DFT results

## tantalum pentoxide (space group Cmmm), neutral vacancy on the oxygen sublattice (VO) (site 3 of 3), 28-atom host supercell, Ta-rich regime
LDA results
remark: doubtful: it includes the strain energy of another functional's geometry
defect formation energy: 2.84 eV

## LiCo3Fe3SiGe3 (space group R3m)
rSCAN results
density of states within about 0.4 eV of the Fermi level: 0.599 states/eV per atom
spin polarisation near the Fermi level: -37.24 %
largest spin moment on one atom: 2.489 μB

## Ge7Si5 (space group R3), neutral Si vacancy (site 5 of 5), 24-atom cell
r²SCAN results
calculated gap between filled and empty levels: 0.000 eV

## HfZrC2 (space group P4/mmm), (110) surface plane, d_slab = 11.6 Å
PW91 results
density of states within about 0.2 eV of the Fermi level: 0.170 states/eV per atom

## tin disulfide, 2D sheet
PBE results
ionization potential: 6.70 eV

## InGaAsSb (space group P3m1), (11-20) surface plane, d_slab = 8.5 Å
LDA results
mean distance to the nearest neighbour: 2.530 Å
distance between the film's outermost nuclei: 7.529 Å
shortest distance between two atoms: 2.418 Å

## antimony trisulfide (space group C2/m)
HSE06@PBE results
calculated band gap: 1.72 eV
experiment: Sb2S3 (Pnma): band gap 1.7 eV (0 K)

## NaMnSb (space group P4/nmm), neutral Mn vacancy, 24-atom cell
MS2 results
calculated gap between filled and empty levels: 0.000 eV

## Ni2Cu3 (space group Immm), (001) surface plane, d_slab = 6.3 Å
PBEsol results
density of states within about 0.2 eV of the Fermi level: 1.241 states/eV per atom
largest spin moment on one atom: 0.408 μB

## WGeSi (space group Amm2), Sn substituting for Ge (next to 1 Ge, 4 Si and 5 W), 12.5% Sn
PBE results
density of states within about 0.4 eV of the Fermi level: 0.210 states/eV per atom

## InAl2NP2 (space group P3m1), (11-20) surface, 7.5 Å film
LDA results
electron affinity: 4.24 eV

## LiBaGaP2 (space group I-4m2)
MACE-MPA-0 (machine-learned potential) results
shear modulus (Hill average): 22.64 GPa
Young's modulus (Hill average): 58.19 GPa
elastic constant C11: 95.33 GPa
elastic constant C12: 20.97 GPa
elastic constant C13: 24.68 GPa
elastic constant C33: 75.96 GPa

## SrAg2Si2 (space group I4/mmm), neutral Si vacancy, 25-atom cell, from the pure elements
RPBE+D3 results
remark: doubtful: it includes the strain energy of another functional's geometry
defect formation energy: 1.54 eV

## Rb2ZnNiCl6 (space group P-3), rubidium-site barium (BaRb), 1/6 substitution
r²SCAN results
net spin moment of the cell: 4.999 μB
largest spin moment on one atom: 1.398 μB

## SnSi3GeC5 (space group C222_1)
PBE results
energy of mixing from SnSi4C5 and SnGe4C5 in the I-4m2 structure: 4.520 meV/atom

## Mg2HgZnSe4 (space group Cm)
PBEsol results
bulk modulus: 52 GPa

## Si2CGe (space group R3m), (11-20) surface, 6.8 Å film
PBEsol results
work function: 4.51 eV

## CsYHgS3 (space group Cmcm)
vdW-DF-cx results
mean electron mass: 0.33 electron masses

## CdZnSSe (space group P3m1)
HSE06 results
calculated widest gap near the Fermi level: 1.688 eV
calculated gap between filled and empty levels: 1.688 eV
experiment: Cd0.5Zn0.5S0.5Se0.5 (wurtzite, P63mc): band gap 2.43 eV (film, 300 K, optical transmission)

## Sb4Se3Te3 (space group P-1), selenium-site bismuth (BiSe) (3-fold site), 1/9 substitution
r²SCAN+rVV10 results
remark: doubtful: it includes the strain energy of another functional's geometry
substitution energy: 0.49 eV

## Li2Cu2SeTe (space group P4mm), neutral Te vacancy, 24-atom cell, from the pure elements
AM05 results
remark: doubtful: it includes the strain energy of another functional's geometry
defect formation energy: 2.21 eV

## CaAgP (space group P-62m), (10-10) surface, 12.2 Å film
PBE results
mean distance to the nearest neighbour: 2.715 Å
distance between the film's outermost nuclei: 11.06 Å
shortest distance between two atoms: 2.578 Å

## TiSiO4 (space group P2)
LDA results
volume: 14.1 Å³ per atom

## SiSSe (space group P3m1), 2D sheet, 1-layer-thick film
PBEsol+D3(BJ) results
mean electron mass: 0.24 electron masses

## RbNaTa4O12 (space group F-43m)
PBEsol results
density: 5.931 g/cm³
mean distance to the nearest neighbour: 2.112 Å
lattice constant a: 10.47 Å
mean distance from Rb to its 6 nearest neighbours: 3.256 Å
mean distance from Na to its 6 nearest neighbours: 3.243 Å

## ZrTi2C (space group P63/mmc), (11-20) surface, 6.1 Å film
PBEsol results
calculated band gap: 0.00 eV

## Au9Cd3Sn2Pb (space group R3)
MACE-MPA-0 (machine-learned potential) results
energy of formation: -0.12 eV per atom

## SnSiGe2 (space group P3m1), As substituting for Ge (next to 1 Ge and 3 Sn), under +2% of biaxial strain in the (0001) plane, 12.5% As
LDA results
lattice constant a: 4.146 Å
lattice constant c: 6.667 Å
mean distance from the doped site to its 4 nearest neighbours: 2.603 Å
change in volume per atom: -0.538 %

## Zn3Ti2Ge3 (space group C2/m), zinc-site gallium (GaZn) (next to 2 Ge, 4 Ti and 6 Zn), doped with 11.1% gallium
PBE results
density of states within about 0.4 eV of the Fermi level: 0.390 states/eV per atom

## NaTl (space group Fd-3m)
PBEsol results
lattice constant a: 7.480 Å
experiment: a = 7.483 Å (diffraction)

## ScTlSe2 (space group R-3m), (11-20) surface plane, d_slab = 5.9 Å
PBE results
calculated band gap: 0.55 eV

## TiNbN2 (space group P-6m2), (11-20) surface plane, d_slab = 4.4 Å
r²SCAN results
remark: doubtful: it includes the strain energy of another functional's geometry
surface energy: 2.87 J/m²